CdAl2Te4 (No. 111) / r²SCAN / volume: 32.9 Å³ per atom
HfWN2 (No. 174), +0.8% biaxial strain in the (10-10) plane / r²SCAN / volume: 11.6 Å³ per atom
TiTa2Ge2 (No. 127) / PET-MAD-S 1.6 (machine-learned potential) / volume: 16.2 Å³ per atom
Sc3InAlN5 (No. 160), at 4 GPa / PET-MAD-S 1.6 (machine-learned potential) / volume: 10.7 Å³ per atom
Ti2SiAsTe2 (No. 115) / r2SCAN+D3(BJ) / volume: 20.7 Å³ per atom
C24H18N6 (No. 2), at 0.5 GPa / r2SCAN+rVV10 / volume: 9.2 Å³ per atom; vs lab value: C24H18N6 (P-1) at ambient pressure: volume 10.20 Å³/atom (298 K, diffraction)
Y2ScInN4 (No. 12) / LDA / volume: 12.8 Å³ per atom
TiPtCo2 (P21/m) / r²SCAN / volume: 13.1 Å³ per atom
PuGa3 (Pm-3m) / LDA / volume: 17.8 Å³ per atom
HfZr2TiO8 (No. 21), -1.5% biaxial strain in the (010) plane / PBEsol / volume: 13.3 Å³ per atom
MoFeIrGe (No. 216) / PBEsol (remark: not the ground state) / volume: 13.5 Å³ per atom
CdZn2HgSe3Te (No. 9) / PBEsol / volume: 26.8 Å³ per atom
Ge5SnS5Se (P3m1), at 4.5 GPa / PET-MAD-S 1.6 (machine-learned potential) / volume: 20.0 Å³ per atom
ZrMnGe (No. 139), +2.25% uniaxial strain along [001] / BEEF-vdW / volume: 16.8 Å³ per atom
CoCuAuNi2 (No. 99), +1.6% biaxial strain in the (001) plane / r²SCAN / volume: 12.3 Å³ per atom
stillwellite-type PbBPO5 / MS-B86bl / volume: 12.3 Å³ per atom; vs lab value: volume 11.55 Å³/atom (diffraction)